DFT (PBE) gives orthorhombic PtNiGe2 (space group Pmc21) a unit-cell edge length a of 3.607 Å, a unit-cell edge length b of 6.075 Å, a unit cell dimension c of 5.587 Å, a calculated density of 10.82 g/cm3, an average nearest-neighbor distance of 2.426 Å and a shortest bond length from Ni to its first coordination sphere of 2.411 Å.
DFT (PBEsol) gives Mg6SnO7 (space group R-3m) a me* of 0.76 m_0.
DFT (PBEsol) predicts that Fe2GaP (space group P21) has a computed energy gap of 0.0 eV.
DFT (PBEsol) predicts that tetragonal Sr2HfTiO6 (space group P4/mmm) (+1.5% biaxial strain in the (001) plane) has an out-of-plane strain ε⊥ for the (001) orientation of -0.702 %.
GFN1-xTB (tight binding) gives monoclinic NbW3S7Se (space group Pm) (+0.75% uniaxial strain along [010]) a computed energy gap of 0.0 eV.
rSCAN gives a sheet of ZrSSe (remark: doubtful) an ionization potential (IP) of 6.2 eV.
GW (G₀W₀@PBE) gives cubic Li6NBr3 (space group Fm-3m) (at 16 GPa) a computed minimum direct energy gap of 3.686 eV.
r2SCAN+D3(BJ) gives trigonal In2GaSeS3 (space group P3m1) (+1.5% uniaxial strain along [11-20]) an electronic density of states near the Fermi level (within about 0.2 eV) of 0.432 states/eV per atom, an energy relative to the unstrained structure of 0.325 meV per atom and an axial stress under uniaxial loading (tensile positive) of 0.508 GPa.
r2SCAN+rVV10 predicts that trigonal Ge2Ga2Te5 (space group P-3m1) (remark: doubtful: it includes the strain energy of another functional's geometry) has a heat of formation of -0.1 eV atom⁻¹.
DFT-LDA gives tetragonal ordered InP0.25Sb0.75 (space group P-4m2) an elastic modulus C44 of 31.24 GPa, a Poisson's ratio (Voigt–Reuss–Hill average) of 0.295, a Vickers hardness predicted by an empirical model of 3.658 GPa, a speed of sound (longitudinal, polycrystalline) of 3.838 km/s, an isotropic aggregate VS of 2.068 km/s and a θD from elastic constants of 218.0 K.
As measured, Na2Ta4O11 (R-3c) has a band gap of 4.3 eV (powder). DFT (PBEsol) predicts that Na2Ta4O11 (space group R-3c) has a computed energy gap of 3.5 eV.
PBE0@PBE predicts that tetragonal ordered Mg0.5Cd0.5Te (space group P-4m2) (+2.4% uniaxial strain along [001]) has a computed energy gap of 2.9 eV.
PBE+U gives monoclinic Cr3NiP4O16 (space group Pm) a heat of formation of -2.4 eV atom⁻¹.
DFT (PBE) predicts that Na6SbBi (space group P-6m2) (+1% uniaxial strain along [1-100]) has a V/N of 31 Å³/atom.
vdW-DF-cx gives trigonal GeSnS3Se (space group P3m1) (remark: doubtful: it includes the strain energy of another functional's geometry) a heat of formation of -0.4 eV atom⁻¹.
PET-OMat-S (machine-learned potential) gives HfZr3O8 (space group P-4m2) (+2.25% biaxial strain in the (100) plane, other dimensions held) an energy relative to the unstrained structure of 11.99 meV per atom and a mean in-plane stress σ∥ (positive = tensile) of 6.830 GPa.
DFT (PBE) gives ZnGeAs2 (space group R3m) an electronic density of states near the Fermi level (within about 0.2 eV) of 0.173 states/eV per atom, an average electron speed at the Fermi level of 4.412 10⁵ m/s, a Hill shear modulus of 27.43 GPa, a polycrystalline Young's modulus (Hill) of 70.85 GPa, an energy relative to the I-42d phase of 57.42 meV per atom and a Poisson's ratio (Voigt–Reuss–Hill average) of 0.291.
DFT-LDA gives LiInO2 (space group P4/nmm) (+1.5% biaxial strain in the (001) plane) an energy relative to the unstrained structure of 2.715 meV per atom and a mean in-plane stress σ∥ (positive = tensile) of 2.570 GPa.
DFT (PBEsol) predicts that hexagonal CoPd (space group P63/mmc) has a unit-cell edge length a of 2.647 Å, a unit cell dimension c of 8.410 Å, a calculated density of 10.76 g/cm3 and an average nearest-neighbor distance of 2.599 Å.
PET-OMat-S (machine-learned potential) predicts that monoclinic Co2CuAl3 (space group C2/m) (-3.6% biaxial strain in the (001) plane) has a V/N of 12 Å³/atom.
revPBE gives rhombohedral Sb2MnFeO6 (space group R3) (remark: not the ground state; doubtful: it includes the strain energy of another functional's geometry) a heat of formation of -1.2 eV atom⁻¹.
DFT (PBEsol) predicts that rhombohedral Cs4HfZrI12 (space group R-3m) (-2% biaxial strain in the (10-10) plane) has a computed minimum direct energy gap of 1.636 eV.
WC predicts that orthorhombic AlGaSbAs (space group Pmm2) (remark: doubtful: the gap is so narrow that the bands may be crossed or inverted) has a computed energy gap of 0.1 eV.
PBE0@PBE predicts that cubic Sr2ZnMoO6 (space group Fm-3m) (+1.5% biaxial strain in the (110) plane) has a computed minimum direct energy gap of 4.834 eV.